Calculated properties

Task: estimate the PET-MAD-S 1.6 (machine-learned potential) result for delta-SnAu (-3% biaxial strain in the (11-20) plane) (remark: without LO-TO splitting).
Answer: highest Γ-point phonon frequency 186 cm⁻¹

Q: What does PET-OMAD-S (machine-learned potential) give for Au4O3S3 [C2] (+3% biaxial strain in the (001) plane)?
A: The average volume per atom is 17.3 Å³ per atom.

Q: What does PET-MAD-S 1.6 (machine-learned potential) give for Li4AgF5 [R-3m]?
A: The formation energy from the elements is -2.77 eV/atom.

Q: What does PET-MAD-S 1.6+D3(BJ) (machine-learned potential) give for Ti2PbSrO6 [I4mm] (+0.75% uniaxial strain along [100])?
A: The average volume per atom is 12.1 Å³ per atom.

Q: What does PBE+rVV10L give for NbTaP2 [P-6m2] (at 16 GPa)?
A: The average volume per atom is 14.8 Å³ per atom.

Q: What does r2SCAN meta-GGA give for Au2Na2TeSe [P4mm] (at 1 GPa)?
A: The lowest zone-center optical phonon frequency (negative if imaginary) is -75.97 cm⁻¹.

Q: What does rigid-ion Morse (force field) give for Ca2ZrTiO6 [P4mm] (remark: doubtful: it relaxed to a cell whose proportions differ from the given one's by over 8%)?
A: The VRH shear modulus G is 82.49 GPa, the VRH Young's modulus is 209.9 GPa, the relative total energy (P4/mmm phase taken as zero) is -14.65 meV/atom, the Poisson's ratio (Voigt–Reuss–Hill average) is 0.272, the isotropic aggregate VP is 8.014 km/s and the transverse wave speed cT in a polycrystalline solid is 4.483 km/s.

Task: estimate the DFT (PBE) result for tetragonal Tl-2201 (+2.25% biaxial strain in the (100) plane).
Answer: density of states N(E) averaged over approximately EF ± 0.4 eV 0.120 states/eV per atom, spin polarisation in the vicinity of the Fermi level -4.76 %, highest spin moment of any atom 0.081 μB and strain energy Es 5.515 meV/atom

Q: What does HSE06@PBE give for Bi3SbSe3Te3 [Cm] (+3% biaxial strain in the (001) plane)?
A: The computed Eg is 0.90 eV.

Task: estimate the DFT (PBEsol) result for FeRuBi2O6 [R3].
Answer: length of lattice vector a 5.618 Å, unit-cell parameter c 13.29 Å, ρ 9.200 g cm⁻³, mean nearest-neighbour distance 2.069 Å, distance from ruthenium to the closest atom in its first coordination shell 2.020 Å and longest Ru–neighbour distance in the first coordination sphere 2.025 Å

Task: estimate the DFT-LDA result for AlVNa2O4 [C2/m] (no spin) (remark: doubtful: it includes the strain energy of another functional's geometry).
Answer: energy difference E − EFM (reference initialized as FM) 237.1 meV per V atom

Task: estimate the DFT (PBEsol) result for VMnCS [P3m1] (-1.2% biaxial strain in the (0001) plane).
Answer: average volume per atom 10.3 Å³ per atom

Q: What does DFT (PBEsol) give for ZrHfSi2O8 [I-4m2] (-1.5% biaxial strain in the (001) plane) (remark: doubtful)?
A: The strain energy Es is 6.711 meV/atom.

Task: estimate the MACE-MPA-0 (machine-learned potential) result for CuCdO2 [P4/mmm].
Answer: elastic stiffness coefficient c44 14.33 GPa and Poisson's ratio (Voigt–Reuss–Hill average) 0.375

Q: What does vdW-DF2 give for NbSeTe [P-6m2]?
A: The formation energy from the elements is -0.54 eV/atom.

Task: estimate the DFT-LDA result for HfSe2 [P63/mmc].
Answer: lowest zone-center optical phonon frequency (negative if imaginary) 19.83 cm⁻¹

Task: estimate the DFT (PBEsol) result for Co2Zn9Ca [P6/mmm].
Answer: computed Eg 0.00 eV

Q: What does DFT-LDA give for Nb5As6 [P63/mcm] (remark: doubtful: it includes the strain energy of another functional's geometry)?
A: The formation energy from the elements is -0.41 eV/atom.

Q: What does DFT (PBE) give for TiO2 [P6222] (at 6 GPa)?
A: The average volume per atom is 18.7 Å³ per atom.
When TiO2 (P42/mnm) at ambient pressure is measured, the volume is 10.39 Å³/atom (300 K, diffraction).

Q: What does TPSS give for YSc2GaN4 [R-3m]?
A: The average volume per atom is 11.8 Å³ per atom.

Task: estimate the DFT (PBEsol) result for epsilon-zirconium dihydride [I4/mmm] (remark: doubtful: it includes the strain energy of another functional's geometry).
Answer: formation energy from the elements -0.68 eV/atom
In the lab, ZrH2 (I4/mmm) shows a formation enthalpy of -164 kJ/mol (298 K, calorimetry).

Q: What does PET-OMat-S (machine-learned potential) give for CoB (cobalt monoboride) [Cmcm] (+1.2% uniaxial strain along [100])?
A: The average volume per atom is 7.8 Å³ per atom.
When unstrained CoB (Pnma) is measured, the volume is 7.86 Å³/atom (diffraction).

Q: What does DFT (PBEsol) give for NbHfPb2O6 [I4mm]?
A: The density of states N(E) averaged over approximately EF ± 0.2 eV is 0.399 states/eV per atom.

Q: What does DFT (PBEsol) give for MnNbSi [P-62m]?
A: The average volume per atom is 13.4 Å³ per atom.
Experiment gives it a volume of 14.07 Å³/atom (diffraction).